First-principles data

| Compound | Symmetry | System | Theory | Remark | Calculated E_gap [eV] | lab value |
|---|---|---|---|---|---|---|
| PdSiO3 | Pmma | - | HSE06+D3 | - | 3.13 | - |
| Zr2(CN2)N2 | P-3m1 | - | HSE06 hybrid DFT | - | 3.03 | - |
| CoMn3MoN5 | P63mc | - | r2SCAN meta-GGA | - | 0.00 | - |
| La2B12H | P4/mmm | - | r2SCAN meta-GGA | - | 0.00 | - |
| Ba4Pd2HfO8 | Immm | - | HSE06 hybrid DFT | - | 1.74 | - |
| BiNb2S4 | Pmc21 | - | r2SCAN+rVV10 | - | 0.00 | - |
| Pb2Ti3O8 | C2/m | - | HSE06 hybrid DFT | - | 2.92 | - |
| Ba3PdV4(PO4)8 | P1 | - | HSE06 hybrid DFT | - | 2.57 | - |
| RbSbO3 | Pn-3 | - | HSE06 hybrid DFT | - | 3.72 | - |
| Na3LuY2(P2S6)3 | P2_1 | - | DD-r2SCANH with spin-orbit coupling | - | 3.94 | - |
| KAcSiO4 | Pnma | - | HSE06 hybrid DFT | - | 6.39 | - |
| MgAl6GeN8 | P2_1 | - | HSEsol | - | 4.93 | - |
| ThPt3Be2 | P6/mmm | - | r2SCAN meta-GGA | - | 0.00 | - |
| BaGeAs2 | I-42d | - | HSE06 hybrid DFT | - | 0.60 | - |
| Ag2BiIF4 | Pnma | - | HSE06 hybrid DFT | - | 2.60 | - |
| BaAl2C2 | I4/mcm | - | HSE06 hybrid DFT | - | 1.35 | - |
| Al8C3N4 | Cm | - | HSE06 hybrid DFT | - | 2.34 | - |
| Mg2Al2S5 | P-3m1 | - | HSE06 hybrid DFT | - | 2.97 | - |
| SiSe2 | P4_2/nmc | - | r2SCAN meta-GGA | - | 1.38 | SiSe2 (phase not stated): band gap 2.4 eV |
| Pm32PN31 | Cm | - | r2SCAN meta-GGA | 4f levels left out | 0.39 | - |
| CeSi2 | I4_1/amd | spin-unpolarized | r2SCAN meta-GGA | - | 0.00 | CeSi2 (ThSi2 type, I41/amd): band gap 0 eV (a metal, no gap) |
| chalcopyrite AgAlS2 | I-42d | - | evGW0 | - | 3.67 | band gap 3.13 eV (single crystal, room-temperature gap) |
| EuIn15Te7Se16I | P1 | - | HSE06 hybrid DFT | - | 1.84 | - |
| Ag2CuPSe4 | I-4 | - | DD-r2SCANH with spin-orbit coupling | - | 1.15 | - |